Computed values

SnGe2Te6 in C2/c, No. 15 | r²SCAN (remark: doubtful) | low-frequency dielectric constant: 13.7
RhSrSi3 in I4mm, No. 107 | GGA-PBEsol | average DOS within approximately ±0.2 eV of the Fermi level: 0.361 states/eV per atom | modulus of rigidity (Hill average): 52.10 GPa | aggregate Young's modulus Y (VRH): 134.5 GPa | elastic stiffness constant C11: 158.1 GPa | elastic stiffness constant C12: 72.56 GPa | elastic stiffness constant C13: 80.47 GPa
L21-AlTiNi2 | r²SCAN (remark: without LO-TO splitting) | highest-frequency Γ mode without LO–TO splitting: 331 cm-1
RbTaSCl4 in C2, +2% biaxial strain in the (010) plane | r²SCAN | low-frequency dielectric constant: 6.8
CuPtTi4 in P4/mmm, No. 123, in the unit cell of Ti4PtAg | GGA-PBEsol | lowest q = 0 optical phonon frequency ν_opt (minus sign if imaginary): 78.18 cm-1
GaZr2P in R-3m, No. 166 | OFR2 | average DOS within approximately ±0.2 eV of the Fermi level: 0.268 states/eV per atom | mean carrier speed at the Fermi energy: 3.674 10⁵ m/s
vacancy-ordered double perovskite PtCs2Cl6 | TPSS | average volume per atom: 33.6 Å^3/atom [experimental value: volume 29.41 Å³/atom (diffraction)]
ordered MgS0.5Te0.5 in P3m1, No. 156 | PET-OMAD-S (machine-learned potential) | modulus of rigidity (Hill average): 11.15 GPa | aggregate Young's modulus Y (VRH): 30.75 GPa | elastic stiffness constant C11: 61.51 GPa | elastic stiffness constant C12: 36.80 GPa | elastic stiffness constant C13: 31.44 GPa | elastic stiffness constant C33: 60.48 GPa
Cu2YMg in Fm-3m, No. 225 | r²SCAN | average DOS within approximately ±0.2 eV of the Fermi level: 0.736 states/eV per atom | mean carrier speed at the Fermi energy: 4.854 10⁵ m/s | ħω_p (directional average): 5.572 eV | orientationally averaged ρλ figure of merit: 9.516 10⁻¹⁶ Ω m²
ordered KSe0.5S0.5 in P6_3mc, No. 186 | r²SCAN | theoretical band gap E_g: 1.55 eV
CsNaLi2Se2 in P4mm | PET-MAD-S 1.6 (machine-learned potential) | modulus of rigidity (Hill average): 10.96 GPa | aggregate Young's modulus Y (VRH): 27.94 GPa | elastic stiffness constant C11: 44.28 GPa | elastic stiffness constant C12: 4.41 GPa | elastic stiffness constant C13: 13.93 GPa | elastic stiffness constant C33: 33.03 GPa
Lu6N3S2O in C2/m, No. 12 | SevenNet-l3i5 (machine-learned potential) | formation energy per atom: -2.03 eV/atom
Sn2Zn4TeSe5 in C2/m, No. 12 | r²SCAN | formation energy per atom: -0.43 eV/atom
Ta3TiMo2 in P4/mmm | GGA-PBEsol | ab-plane ρ × λ: 5.245 10⁻¹⁶ Ω m² | ρ_0λ along c: 14.22 10⁻¹⁶ Ω m² | Voigt-Reuss-Hill Poisson ratio ν_VRH: 0.349 | polycrystalline longitudinal sound velocity: 4.751 km s⁻¹ | speed of sound (shear waves, polycrystal): 2.285 km s⁻¹ | Θ_D (elastic): 300.1 K
ordered Mg0.6Hg0.4O in I4/mmm, No. 139 | r²SCAN | average volume per atom: 11.9 Å^3/atom
ordered Sn0.5Ge0.2Si0.3 in Imm2, No. 44, -2.4% (100) biaxial strain | r²SCAN | cell parameter a: 4.336 angstrom | b-axis lattice constant: 4.173 angstrom | lattice parameter c: 29.73 angstrom | mass per unit volume: 5.080 g/cm^3 | ⟨d_NN⟩: 2.558 angstrom | minimum first-shell distance around Si: 2.422 angstrom
HgAu2GeS2Te2 in C2, No. 5, in the unit cell of Ag2HgGeS2Te2 | GGA-PBEsol | ⟨d_NN⟩: 2.464 angstrom | average of the 4 shortest interatomic distances from the Au site: 2.611 angstrom
RbCN in Pmmn, No. 59 | LDA (remark: without LO-TO splitting) | highest-frequency Γ mode without LO–TO splitting: 2125 cm-1
In2S2Te in I41md | GGA-PBEsol | bulk modulus: 16 GPa
ZrY3O in Pm-3m, No. 221 | HSE12 | theoretical band gap E_g: 0.00 eV
BaSrSn in P4/nmm | MS0 | average volume per atom: 42.8 Å^3/atom
Ti3TaO7 in C2221 | r²SCAN (remark: doubtful) | formation energy per atom: -2.96 eV/atom
MgCdO2 in R3m | r²SCAN | theoretical direct band gap: 1.217 eV
Cu2GeS3 in Imm2, No. 44 | HISS (remark: doubtful) | theoretical direct band gap: 1.022 eV [experimental value: Cu2GeS3 (Cc): band gap 1.59 eV (exciton photoluminescence)]
Cd2Au4YLa5 in I4mm, No. 107 | GGA-PBEsol (remark: without LO-TO splitting) | highest-frequency Γ mode without LO–TO splitting: 135 cm-1
BI3 in P6_3/m, No. 176, under 2 GPa | rVV10 | lowest q = 0 optical phonon frequency ν_opt (minus sign if imaginary): 39.64 cm-1
HgK2GeSe4 in I-42m, No. 121 | PET-OMAD-S (machine-learned potential) | modulus of rigidity (Hill average): 10.81 GPa | aggregate Young's modulus Y (VRH): 27.86 GPa | elastic stiffness constant C11: 37.70 GPa | elastic stiffness constant C12: 13.00 GPa | elastic stiffness constant C13: 8.46 GPa | elastic stiffness constant C33: 66.66 GPa
Ga2In2PAs3 in P3m1, No. 156 | PBEsol+D3(BJ) (remark: without LO-TO splitting) | highest-frequency Γ mode without LO–TO splitting: 334 cm-1
ordered CuS0.5Te0.5 in P-4m2, No. 115, +2.4% (100) biaxial strain | GGA-PBEsol | average DOS within approximately ±0.2 eV of the Fermi level: 0.630 states/eV per atom | mean carrier speed at the Fermi energy: 4.652 10⁵ m/s | ħω_p (directional average): 4.738 eV | orientationally averaged ρλ figure of merit: 12.29 10⁻¹⁶ Ω m² | strain energy per atom: 5.943 meV/atom | average in-plane stress (tensile positive): 1.750 GPa
PbHgS2 in Amm2 | r2SCAN+rVV10 (remark: without LO-TO splitting) | highest-frequency Γ mode without LO–TO splitting: 253 cm-1
Sn3NbS2Se6 in P3m1, No. 156 | HSE06+D3(BJ) | average DOS within approximately ±0.4 eV of the Fermi level: 0.318 states/eV per atom
In2O3 in R-3, No. 148 | r2SCAN+D3(BJ)-ATM | average volume per atom: 13.4 Å^3/atom [experimental value: In2O3 (R-3c): volume 12.61 Å³/atom (diffraction)]